First-principles data

A free-standing 2D crystal of MnC2O6 in R-3, No. 148 (1-layer slab) was studied in PBEsol+SOC, where its average electron effective mass equals 1.14 m_0.

Within BEEF-vdW, the (010) surface of CsZnInP2 in C2/m (4.2 Å film) (remark: doubtful: it includes the strain energy of another functional's geometry) is found to have a surface energy σ of 0.38 J m-2.

Within HSE, the (11-20) surface of Sr2AuAl in R3m (6.7 Å film) is found to have a density of electronic states g(E) within roughly 0.2 eV on either side of the Fermi level of 0.701 states/eV per atom.

Within r2SCAN+rVV10, ZrW2MoN2(1 1 0) in P4mm, No. 99 (slab thickness = 6.4 Å) is found to have a computed band gap Eg of 0.00 eV.

Within PET-OMAD-S (machine-learned potential), SrCaYAgSe4 in P2/m, No. 10 is found to have a VRH shear modulus G of 25.49 GPa, a Young's modulus (Voigt–Reuss–Hill average) of 66.15 GPa, a maximum zone-centre phonon frequency ω_max of the modelled cell of 223.5 1/cm, a ΔE_mix vs. P2/m Ca2YAgSe4 and P2/m Sr2YAgSe4 of -7.915 meV atom⁻¹, a ν_VRH of 0.298 and a polycrystalline longitudinal elastic wave velocity vl of 4.104 km s⁻¹.

Within r²SCAN, a Mg-on-Li substitution (site 3 of 3) in Li2NbO3 in C2/m, No. 12 (substituted fraction x = 1/12) is found to have a total magnetic moment per cell of 1 Bohr magnetons and a highest spin magnetic moment among all atomic sites of 0.265 Bohr magnetons.

TiIrCo4 in F-43m, No. 216 was studied in GGA-PBEsol, where its B0 equals 245 GPa.

Within r²SCAN, cubic TiC is found to have a V/N of 10.2 Å³/atom. As measured, it has a volume of 10.13 Å³/atom (diffraction).

Within HSE, Mg2Zn5CdSe8 in I-4m2, No. 119 (pair in the far arrangement) is found to have a computed maximum gap around the Fermi energy of 2.465 eV, a computed energy gap between occupied and unoccupied states of 2.465 eV and a defect–defect interaction energy (negative if attractive) of -0.029 eV.

Mg5Ta4 in I4/mmm, No. 139 was studied in r2SCAN+rVV10, where its computed band gap Eg equals 0.00 eV.

Within TPSS, KBiS2(10-10) in P-3m1, No. 164 (slab thickness = 10.5 Å) (remark: doubtful: it includes the strain energy of another functional's geometry) is found to have a surface energy σ of 0.28 J m-2.

Within r²SCAN, a Sn-on-Sb substitution (site 4 of 6) in In2GaSb3 in P3m1, No. 156 (substituted fraction x = 1/18) is found to have a computed energy gap between occupied and unoccupied states of 0.000 eV.

Within WC, a neutral O vacancy (next to 1 Rh and 2 Ta) in RhTaO4 in P2/c, No. 13 (48-atom supercell) is found to have a computed maximum gap around the Fermi energy of 0.409 eV and a computed energy gap between occupied and unoccupied states of 0.409 eV.

TlHfS2Cl in P21/m, No. 11 was studied in MACE-MPA-0 (machine-learned potential), where its formation energy from the elements equals -1.40 eV atom⁻¹.

A Cd-on-Ca substitution in titanite-type CaGe2O5 in C2/c, No. 15 (16.7% Cd-doped) was studied in GGA-PBEsol, where its computed maximum gap around the Fermi energy equals 2.502 eV and its computed energy gap between occupied and unoccupied states equals 2.502 eV.

Au substituting for Ni in Y3NiAl3 in P-1 (1 in 4) was studied in r²SCAN (remark: doubtful: the average over energy may be far from the value at the Fermi level itself, and can even change the other way), where its density of electronic states g(E) within roughly 0.4 eV on either side of the Fermi level equals 0.780 states/eV per atom.

Within CAM-B3LYP+SOC, Cd3ZnTe4 in Pmc21, No. 26 is found to have a computed maximum gap around the Fermi energy of 3.679 eV and a computed energy gap between occupied and unoccupied states of 3.679 eV.

AuSnSb in P3m1, No. 156 was studied in TM, where its density of electronic states g(E) within roughly 0.4 eV on either side of the Fermi level equals 0.529 states/eV per atom.

Within r²SCAN, a P-on-S substitution (3-fold site) in AgPbAsS3 in P21/c, No. 14 (substituted fraction x = 1/12) is found to have a substitutional energy of 1.64 eV.

Within GGA-PBEsol, a neutral Fe vacancy (next to 6 Fe, 3 Nb and 3 Y) in YNb3Fe8 in P3m1 (36-atom cell) is found to have a density of electronic states g(E) within roughly 0.4 eV on either side of the Fermi level of 1.215 states/eV per atom, a spin polarisation near the Fermi level of -6.18 %, a total magnetic moment per cell of 20.6 Bohr magnetons and a highest spin magnetic moment among all atomic sites of 1.407 Bohr magnetons.

Within GGA-PBEsol, MnSbTe(0 0 1) in P21/c, No. 14 (slab thickness = 11.8 Å) is found to have a surface energy σ of 0.73 J m-2.

Within r²SCAN, an Al-on-Mo substitution in A15 Mo3Si (substituted fraction x = 1/24) is found to have a density of electronic states g(E) within roughly 0.4 eV on either side of the Fermi level of 0.464 states/eV per atom.

Within HSE03+SOC, Zn3S2Te(10-10) in P63mc, No. 186 (slab thickness = 10.3 Å) is found to have an electron affinity χ of 3.90 eV.

Within GGA-PBEsol, SrCu2Sn(11-20) in R-3m, No. 166 (slab thickness = 8.9 Å) is found to have a surface energy σ of 0.93 J m-2.

A neutral Ga vacancy (site 1 of 2) in MnGa2S3Te in P1 (35-atom cell, from the pure elements) was studied in r²SCAN, where its defect formation energy equals 3.30 eV.

Ba2Ti2O5 in P4/mmm, No. 123 was studied in GGA-PBEsol, where its density of electronic states g(E) within roughly 0.4 eV on either side of the Fermi level equals 0.379 states/eV per atom.

GaAlSSe2(0 1 0) in Cc, No. 9 (slab thickness = 5.7 Å) was studied in r²SCAN, where its electron affinity χ equals 4.04 eV.

A Zr-on-Nb substitution in TaNb2Mo5 in I4/mmm, No. 139 (substituted fraction x = 1/8) was studied in r²SCAN, where its density of electronic states g(E) within roughly 0.4 eV on either side of the Fermi level equals 0.591 states/eV per atom.

CoSeS(0 0 1) in P213, No. 198 (slab thickness = 11.1 Å) was studied in vdW-DF-cx (remark: doubtful: it includes the strain energy of another functional's geometry), where its surface energy σ equals 0.90 J m-2.

Ge substituting for As (site 1 of 3) in Al5As3Sb2 in R3m (1 in 21) was studied in DFT-LDA, where its computed maximum gap around the Fermi energy equals 0.527 eV and its computed energy gap between occupied and unoccupied states equals 0.000 eV.

Within GGA-PBEsol, CsRbLi2Br4 in Amm2, No. 38 is found to have a computed maximum gap around the Fermi energy of 4.323 eV and a computed energy gap between occupied and unoccupied states of 4.323 eV.

CrNiGe in Cmcm, No. 63 was studied in PBEsol+DMFT, where its largest screened d-shell local moment in the paramagnetic phase equals 2.469 Bohr magnetons and its largest unscreened (instantaneous) d-shell local moment equals 3.010 Bohr magnetons.